DFT results

HSE gives Cs3CoBr5 (I4/mcm, No. 140) a calculated band gap of 4.09 eV.

r²SCAN+rVV10 predicts that CdSnS (P2_1/m, No. 11) has a calculated band gap of 0.00 eV.

HSE predicts that Sn2As2Te5 (P-3m1, No. 164) has a calculated band gap of 0.29 eV.

HSE predicts that tetragonal BiOBr (P4/nmm, No. 129) has a calculated band gap of 3.14 eV. Experimentally, it has a band gap of 2.92 eV (experimental value quoted from Springer Materials).

GW (G0W0@r²SCAN) gives cubic Dy2O3 (remark: 4f levels left out) a calculated band gap of 6.06 eV. Experiment gives it a band gap of 5.0 eV.

G0W0 with spin-orbit coupling predicts that Ti2SnO5 (P2_1/m, No. 11) has a calculated band gap of 3.28 eV.

HSE gives GaAl3As4 (P-43m, No. 215) a calculated band gap of 1.89 eV. Experimentally, Ga0.25Al0.75As (alloy, F-43m) has a band gap of 2.0 eV (300 K, indirect, Schottky barrier photoresponse).

HSE predicts that NbSbO5 (C2/c, No. 15) has a calculated band gap of 3.83 eV.

TASK predicts that Ruddlesden–Popper NaNdTiO4 (P4/nmm, No. 129) (remark: 4f levels left out) has a calculated band gap of 3.42 eV.

r²SCAN+rVV10 predicts that monoclinic Tm2(CN2)3 (remark: 4f levels left out) has a calculated band gap of 2.73 eV.

DD-r²SCANH with spin-orbit coupling predicts that Be2PbGeP4 (I-4, No. 82) has a calculated band gap of 0.62 eV.

r²SCAN gives Sc2RuIn (P4/mmm, No. 123) a calculated band gap of 0.00 eV.

r²SCAN+rVV10 gives Tl2Te3 (Cc, No. 9) a calculated band gap of 0.52 eV. As measured, Tl2Te3 (C2/c) has a band gap of 0.7 eV (single crystal, conductivity and Hall effect).

HSE predicts that GaSnF5 (C2/c, No. 15) has a calculated band gap of 4.96 eV.

G0W0 with spin-orbit coupling gives orthorhombic perovskite LaInO3 a calculated band gap of 4.69 eV.

HSE gives Mn2Ge3O8 (C2/m) a calculated band gap of 3.28 eV.